Simulation summary

Compound & Space group & Theory & Volume [Å³/atom] & experiment \\
\hline
cubic C (carbon) & Fd-3m, cubic & rev-vdW-DF2 & 5.7 & volume = 5.67 Å³/atom (313 K, diffraction) \\